Simulation summary

tetragonal O6 Ta2 Ti1 (space group P4_2/mnm)
functional: r2SCAN
atomic volume: 11.6 Å^3/atom

trigonal O2 Pb1 Tl2 (space group P-3m1)
functional: PBEsol
atomic volume: 20.4 Å^3/atom

triclinic (C4H6O2)(Br2) (space group P-1)
functional: r²SCAN+D4
atomic volume: 12.6 Å^3/atom

tetragonal Cs2 Hg6 S7 (space group P4_2nm)
functional: r²SCAN+rVV10
atomic volume: 27.3 Å^3/atom
experiment: volume = 27.62 Å³/atom (215 K, diffraction)

orthorhombic Ba1 Li2 O2 (space group Pnma)
functional: r2SCAN
atomic volume: 12.5 Å^3/atom

monoclinic Mg3 O5 V2 (space group P2_1/m)
functional: r2SCAN
atomic volume: 9.5 Å^3/atom

orthorhombic B1 Lu3 O6 (space group Cmc2_1)
functional: PBE0
atomic volume: 11.6 Å^3/atom

monoclinic K1 Li1 Ni2 O4 (space group C2/m)
functional: r²SCAN+U
atomic volume: 10.0 Å^3/atom

cubic Br3 Cu1 Rb1 (space group Pm-3m)
functional: r²SCAN+rVV10
atomic volume: 26.6 Å^3/atom

trigonal Lu2 Pd2 Y1 (space group P3m1)
functional: r2SCAN
atomic volume: 23.8 Å^3/atom

Ca3SiO (space group Pm-3m)
functional: PBE
atomic volume: 21.0 Å^3/atom
experiment: Ca3SiO (Pnma): volume = 20.98 Å³/atom (diffraction)

tetragonal BaMgF4 (barium magnesium fluoride) (space group I4_1/a)
functional: r²SCAN0
atomic volume: 16.2 Å^3/atom
experiment: BaMgF4 (Cmc21): volume = 14.47 Å³/atom (150 K, diffraction)

orthorhombic Au1 Br1 O1 (space group Cmme)
functional: r²SCAN+D4
atomic volume: 24.7 Å^3/atom

trigonal Ca1 Mg4 P4 Zn1 (space group P3m1)
functional: r²SCAN+rVV10
atomic volume: 19.6 Å^3/atom

monoclinic Au1 Cl2 Li1 (space group P2/c)
functional: r2SCAN
atomic volume: 21.1 Å^3/atom

LaI3 (space group P-62m)
functional: r2SCAN
atomic volume: 63.3 Å^3/atom